DFT results

compound & space group & theory & atomic volume [Å3/atom] & measured \\
\hline
orthorhombic Y2Te2S & Pnma, orthorhombic & r²SCAN+rVV10 & 29.5 & - \\
TiRu2P3 & R-3m & r²SCAN+rVV10 & 14.6 & - \\
rhombohedral CaSiO3 & R-3, rhombohedral & DFT (r2SCAN) & 10.5 & CaSiO3 (P-1): volume 12.18 Å³/atom (diffraction) \\
orthorhombic strontium nickel silicide SrNi4Si & Cmcm, orthorhombic & DFT (r2SCAN) & 14.9 & - \\